rigid-ion Morse (force field) gives tetragonal rutile SnO₂ (+2% (001) biaxial strain) (remark: without LO-TO splitting) a highest-frequency Γ mode without LO–TO splitting of 812 cm⁻¹. Experiment gives unstrained SnO2 (rutile, P42/mnm) a highest zone-centre phonon of 776 cm⁻¹ (B2g Raman).
PET-OMat-S (machine-learned potential) gives Ti₄ZrHfN₆ (P3m1) (remark: without LO-TO splitting) a highest-frequency Γ mode without LO–TO splitting of 558 cm⁻¹.
DFT-LDA gives B₂NP (P-6m2) (remark: without LO-TO splitting) a highest-frequency Γ mode without LO–TO splitting of 1373 cm⁻¹.
DFT (PBEsol) gives 2H-AlN (P = 2.5 GPa) (remark: without LO-TO splitting) a highest-frequency Γ mode without LO–TO splitting of 725 cm⁻¹. As measured, AlN (F-43m) has a highest zone-centre phonon of 646 cm⁻¹ (film, infrared spectroscopic ellipsometry).
DFT (PBEsol) predicts that TaW (Cmmm) (+1.5% uniaxial strain along [100]) (remark: without LO-TO splitting) has a highest-frequency Γ mode without LO–TO splitting of 197 cm⁻¹.
DFT (PBE) gives cubic diamond (C) (-3% uniaxial deformation along [001], cell otherwise fixed) (remark: without LO-TO splitting) a highest-frequency Γ mode without LO–TO splitting of 1345 cm⁻¹. As measured, unstrained C (diamond, Fd-3m) has a highest zone-centre phonon of 1332 cm⁻¹ (single crystal, Raman).
PET-OMat-S (machine-learned potential) predicts that NiPd₂CoFe₂ (Amm2) (remark: without LO-TO splitting) has a highest-frequency Γ mode without LO–TO splitting of 242 cm⁻¹.
DFT (PBEsol) predicts that TiCdPAs (R3m) (under biaxial strain of +2% in the (0001) plane, other dimensions fixed) (remark: without LO-TO splitting) has a highest-frequency Γ mode without LO–TO splitting of 418 cm⁻¹.
MACE-MPA-0 (machine-learned potential) gives CrMoC₂ (P-3m1) (remark: without LO-TO splitting) a highest-frequency Γ mode without LO–TO splitting of 654 cm⁻¹.
DFT (PBEsol) gives TiHfPb₂O₆ (I4mm) (P = 2.5 GPa) (remark: without LO-TO splitting) a highest-frequency Γ mode without LO–TO splitting of 825 cm⁻¹.
Stillinger-Weber (force field) gives Hg₂SeS (P-4m2) (-2.4% (100) biaxial strain) (remark: without LO-TO splitting) a highest-frequency Γ mode without LO–TO splitting of 345 cm⁻¹.
PW91 gives zinc-blende GaP (F-43m) (+2% biaxial strain in the (110) plane) (remark: without LO-TO splitting) a highest-frequency Γ mode without LO–TO splitting of 346 cm⁻¹. When unstrained GaP (zinc blende, F-43m) is measured, the highest zone-centre phonon is 367.3 cm⁻¹ (300 K, Raman scattering).
PBE+D3(BJ) gives Sb₂Se₂Te (R-3m) (+1% (0001) biaxial strain) (remark: without LO-TO splitting) a highest-frequency Γ mode without LO–TO splitting of 188 cm⁻¹.
r2SCAN+D3(BJ) gives Zn₄TeSe₃ (P-43m) (remark: without LO-TO splitting) a highest-frequency Γ mode without LO–TO splitting of 207 cm⁻¹.
PET-OMAD-S (machine-learned potential) predicts that InBaCsP₂ (P-4m2) (remark: without LO-TO splitting) has a highest-frequency Γ mode without LO–TO splitting of 275 cm⁻¹.
PET-MAD-S 1.6 (machine-learned potential) predicts that Zn₅S₃Te₂ (R3m) (remark: without LO-TO splitting) has a highest-frequency Γ mode without LO–TO splitting of 329 cm⁻¹.
MACE-MPA-0+D3(BJ) (machine-learned potential) gives Lu3GaO6 (R3) (remark: without LO-TO splitting) a highest-frequency Γ mode without LO–TO splitting of 617 cm⁻¹.
PET-OMat-S (machine-learned potential) gives Hf₂LaNaO₆ (I-42m) (remark: without LO-TO splitting) a highest-frequency Γ mode without LO–TO splitting of 805 cm⁻¹.
r2SCAN meta-GGA gives Cu₂O (Pn-3m) (remark: without LO-TO splitting) a highest-frequency Γ mode without LO–TO splitting of 654 cm⁻¹. When it is measured, the highest zone-centre phonon is 79 meV (Γ4- (Γ15-) mode).
GFN1-xTB (tight binding) predicts that CuPt-ordered GaInP₂ (R3m) (+3% (0001) biaxial strain) (remark: without LO-TO splitting) has a highest-frequency Γ mode without LO–TO splitting of 332 cm⁻¹. When unstrained GaInP2 (alloy, F-43m) is measured, the highest zone-centre phonon is 372 cm⁻¹ (infrared transmission).
MACE-MPA-0 (machine-learned potential) predicts that SnAg₂Mn (Fm-3m) (remark: without LO-TO splitting) has a highest-frequency Γ mode without LO–TO splitting of 132 cm⁻¹.
PET-OMAD-S (machine-learned potential) predicts that C11b MoSi₂ (P = 3 GPa) (remark: without LO-TO splitting) has a highest-frequency Γ mode without LO–TO splitting of 420 cm⁻¹. Experiment gives MoSi2 (I4/mmm) at ambient pressure a highest zone-centre phonon of 440 cm⁻¹ (Raman scattering).
PET-OMat-S+D3(BJ) (machine-learned potential) predicts that Ga₆Se₅S (Cm) (remark: without LO-TO splitting) has a highest-frequency Γ mode without LO–TO splitting of 316 cm⁻¹.
PET-OMat-S (machine-learned potential) predicts that Ga₃Sc₄BN₈ (Pm) (remark: without LO-TO splitting) has a highest-frequency Γ mode without LO–TO splitting of 1082 cm⁻¹.
DFT (PBE) gives Sc₃NTe₃ (P-62m) (remark: without LO-TO splitting) a highest-frequency Γ mode without LO–TO splitting of 627 cm⁻¹.
DFT (PBEsol) predicts that NiCoSi₂ (P4/mmm) (under biaxial strain of -3.6% in the (100) plane, other dimensions fixed) (remark: without LO-TO splitting) has a highest-frequency Γ mode without LO–TO splitting of 454 cm⁻¹.
DFT (PBE) gives ScYN₂ (P4/mmm) (+1.6% uniaxial strain parallel to [110]) (remark: without LO-TO splitting) a highest-frequency Γ mode without LO–TO splitting of 516 cm⁻¹.
PET-OMat-S (machine-learned potential) gives InGaPSb (R3m) (remark: without LO-TO splitting) a highest-frequency Γ mode without LO–TO splitting of 316 cm⁻¹.
PET-OMAD-S+D3(BJ) (machine-learned potential) predicts that MoSTe (R3m) (-1.5% (0001) biaxial strain) (remark: without LO-TO splitting) has a highest-frequency Γ mode without LO–TO splitting of 421 cm⁻¹.
DFT (PBE) gives marcasite-type RuTe₂ (remark: without LO-TO splitting) a highest-frequency Γ mode without LO–TO splitting of 232 cm⁻¹. Measurements on RuTe2 (Pa-3) find a highest zone-centre phonon of 247 cm⁻¹ (single crystal, 80 K, far-infrared reflectance peak).
vdW-DF gives VNb (P21/m) (remark: without LO-TO splitting) a highest-frequency Γ mode without LO–TO splitting of 222 cm⁻¹.
DFT (PBE) gives zinc blende GaN (F-43m) (remark: without LO-TO splitting) a highest-frequency Γ mode without LO–TO splitting of 513 cm⁻¹. When GaN (F-43m) is measured, the highest zone-centre phonon is 552 cm⁻¹.